DFT results

Experimentally, TaBO4 (I41/amd) has a volume of 8.82 Å³/atom (diffraction). tantalum borate [I4_1/a] was studied in PBE0, where its average volume per atom equals 8.1 Å3/atom. Within r2SCAN meta-GGA, La2 Ni1 O6 Sn1 [P2_1/c] is found to have an average volume per atom of 12.9 Å3/atom. Within r2SCAN meta-GGA, CaMn2Ni3 [P6/mmm] is found to have an average volume per atom of 15.2 Å3/atom. Within DFT (PBEsol), Ti2CuBe3 [R-3m] is found to have an average volume per atom of 11.3 Å3/atom. TlCoF4 [P4/nmm] was studied in r2SCAN+U, where its average volume per atom equals 15.9 Å3/atom. Cl3 Gd3 O6 W1 [P6_3/m] was studied in r2SCAN meta-GGA, where its average volume per atom equals 14.7 Å3/atom. Experiment gives CaSiN2 (Pbca) a volume of 12.11 Å³/atom (150 K, diffraction). Within HSE06 hybrid DFT, calcium silicon nitride [P2_12_12_1] is found to have an average volume per atom of 11.9 Å3/atom. Within r2SCAN+rVV10, PbSnO2 [P4mm] is found to have an average volume per atom of 18.3 Å3/atom. Cl4 I2 Mn1 Tc1 [C2] was studied in r2SCAN+U, where its average volume per atom equals 30.1 Å3/atom. When Au1 Mg3 (P-3c1) is measured, the volume is 19.96 Å³/atom (diffraction). Au1 Mg3 [P2_13] was studied in r2SCAN meta-GGA, where its average volume per atom equals 21.8 Å3/atom. Within r2SCANh, S4 Sr1 Y2 [Pnma] is found to have an average volume per atom of 24.6 Å3/atom. Within DFT (PBE), Tb2PtGe2 [C2/m] is found to have an average volume per atom of 21.3 Å3/atom. As measured, Ag3SbS3 (R3c) has a volume of 21.91 Å³/atom (diffraction). Within DFT (PBEsol), pyrargyrite silver thioantimonite is found to have an average volume per atom of 21.3 Å3/atom. Within HSE06 hybrid DFT, Ba1 N4 Si1 W1 [I-4] is found to have an average volume per atom of 17.9 Å3/atom. Experiment gives Ga2S3 (Cc) a volume of 21.34 Å³/atom (294 K, diffraction). Within r2SCAN meta-GGA, gallium(III) sulfide [C2/m] is found to have an average volume per atom of 19.5 Å3/atom. Cd1 Cl5 Cs2 K1 [Pmc2_1] was studied in r2SCAN+rVV10, where its average volume per atom equals 33.7 Å3/atom.